Calculated properties

rhombohedral Ca₂N (space group No. 166), under biaxial strain of -1.5% in the (0001) plane / GGA-PBEsol / N(E) within ~0.2 eV of EF 0.287 states/eV per atom / average vF 4.726 10⁵ m/s / direction-averaged ωp 2.743 eV / in-plane Drude plasma frequency 3.286 eV / c-axis unscreened plasma energy 0.990 eV / direction-averaged ρλ 31.08 10⁻¹⁶ Ω m² [experimental value: unstrained Ca2N (R-3m): plasma energy = 2.78 eV (Drude-Lorentz fit to reflectivity)]
MoTaW2 (space group P4/mmm) / r²SCAN / N(E) within ~0.2 eV of EF 0.352 states/eV per atom / average vF 8.050 10⁵ m/s / VRH shear modulus G 124.4 GPa / E_VRH 324.9 GPa / elastic modulus C11 437.1 GPa / elastic modulus C12 223.7 GPa
FeSi-type PdAl / LDA / N(E) within ~0.2 eV of EF 0.267 states/eV per atom
hexagonal TiZr₂NbN₄ (space group No. 187) / r²SCAN / N(E) within ~0.2 eV of EF 0.404 states/eV per atom / VRH shear modulus G 148.3 GPa / E_VRH 378.0 GPa / elastic modulus C11 516.1 GPa / elastic modulus C12 163.0 GPa / elastic modulus C13 142.6 GPa
cubic AlP₃N₄ (space group No. 215) / GGA-PBEsol / N(E) within ~0.2 eV of EF 0.327 states/eV per atom
cubic LiRhAl₂ (space group No. 225) / LDA / N(E) within ~0.2 eV of EF 0.362 states/eV per atom / average vF 8.156 10⁵ m/s
trigonal TiHfCP (space group No. 156) / GGA-PBEsol / N(E) within ~0.2 eV of EF 0.586 states/eV per atom / average vF 3.003 10⁵ m/s / VRH shear modulus G 62.66 GPa / E_VRH 168.7 GPa / elastic modulus C11 308.2 GPa / elastic modulus C12 107.7 GPa
Ag, applied [110]–[001] shear of +3% / GGA-PBEsol / N(E) within ~0.2 eV of EF 0.262 states/eV per atom / average vF 14.12 10⁵ m/s / direction-averaged ωp 9.203 eV / direction-averaged ρλ 8.356 10⁻¹⁶ Ω m² / shearing stress (τ) 1.117 GPa [experimental value: unstrained Ag (Fm-3m): plasma energy = 9.01 eV]
trigonal RuNi (space group No. 164) / LDA (VWN) / N(E) within ~0.2 eV of EF 1.432 states/eV per atom / average vF 2.784 10⁵ m/s
fluorite-type PtGa₂ (space group No. 225) / GGA-PBE / N(E) within ~0.2 eV of EF 0.417 states/eV per atom / average vF 9.791 10⁵ m/s
L12 NbRh₃ / r²SCAN / N(E) within ~0.2 eV of EF 0.526 states/eV per atom / average vF 5.549 10⁵ m/s / VRH shear modulus G 157.9 GPa / E_VRH 397.3 GPa / elastic modulus C11 430.4 GPa / elastic modulus C12 195.7 GPa
trigonal AuGaPAs (space group No. 156) / r²SCAN / N(E) within ~0.2 eV of EF 0.476 states/eV per atom / average vF 6.094 10⁵ m/s